Simulation summary

DFT (PBE) gives orthorhombic Sb2Se3 (Pnma) a formation energy of -0.26 eV per atom. Measurements on it find a formation enthalpy of -128.7 kJ/mol (298.15 K). MS2 predicts that D024 HfPd₃ (No. 194) has a formation energy of -0.89 eV per atom. Experiment gives HfPd3 (P63/mmc) a formation enthalpy of -354 kJ/mol (powder, direct synthesis calorimetry). revTPSS gives titanium mononitride a formation energy of -1.84 eV per atom. In experiments on TiN (Fm-3m), the formation enthalpy is -338 kJ/mol (fcc). DFT (PBEsol) predicts that the palladium silicide Pd₃Si (No. 62) has a formation energy of -0.65 eV per atom. As measured, Pd3Si (Pnma) has a formation enthalpy of -253 kJ/mol (298 K). revPBE+D3 predicts that lorándite TlAsS₂ has a formation energy of -0.29 eV per atom. DFT (r2SCAN) gives alpha-GeSe (Pnma) a formation energy of -0.20 eV per atom. In experiments on GeSe (Pnma), the formation enthalpy is -50.3 kJ/mol, or -0.26066 eV/atom (298.15 K). DFT (PBE) predicts that L10 iron platinum has a formation energy of -0.23 eV per atom. Measurements on FePt (P4/mmm) find a formation enthalpy of -45.9 kJ/mol, or -0.238 eV per atom (give or take 0.02). r2SCAN+D3 gives alpha-strontium orthophosphate (No. 166) a formation energy of -3.22 eV per atom. As measured, it has a formation enthalpy of -4129 kJ/mol (298 K). BLYP predicts that the rhodium silicide Rh₂Si (No. 62) has a formation energy of -0.55 eV per atom. r2SCAN+D3 predicts that MnGeAs2 (I-42d) has a formation energy of -0.20 eV per atom. vdW-DF3-opt2 gives B1 silver monofluoride a formation energy of -0.98 eV per atom. In the lab, AgF (Fm-3m) shows a formation enthalpy of -205 kJ/mol (at 298 K, from a thermochemical table). AM05 predicts that potassium hexaboride (No. 221) has a formation energy of 0.02 eV per atom. DFT (PBE) predicts that monoclinic aluminum molybdate has a formation energy of -2.31 eV per atom. MS2 gives Cs₂MgGe₃Se₈ (No. 19) a formation energy of -0.80 eV per atom. revPBE predicts that Zr3Al (Pm-3m) has a formation energy of -0.29 eV per atom. vdW-DF-cx gives vacancy-ordered double perovskite rubidium hexabromotellurate a formation energy of -1.08 eV per atom. optB86b-vdW predicts that rutile-type iridium dioxide has a formation energy of -0.95 eV per atom. As measured, it has a formation enthalpy of -249.4 kJ/mol. PBE+D3 gives Zr₂InC MAX phase (No. 194) a formation energy of -0.76 eV per atom. r2SCAN+rVV10 gives chalcostibite CuSbS2 (Pnma) a formation energy of -0.33 eV per atom. In experiments on it, the formation enthalpy is -126.9 kJ/mol (powder, 298 K, EMF with a Cu+ solid electrolyte). B3LYP gives Tb₃Fe₅O₁₂ garnet a formation energy of -2.63 eV per atom. DFT (r2SCAN) predicts that defect chalcopyrite CdIn2Te4 (I-4) has a formation energy of -0.51 eV per atom. DFT-LDA predicts that the titanium aluminum nitride Ti₂AlN (No. 194) has a formation energy of -1.40 eV per atom. BEEF-vdW predicts that monoclinic sodium antimony disulfide has a formation energy of -0.73 eV per atom. revTPSS gives sinoite (disilicon dinitride oxide) a formation energy of -1.68 eV per atom. When Si2ON2 (Cmc21) is measured, the formation enthalpy is -925 kJ/mol (sinoite, 298.15 K).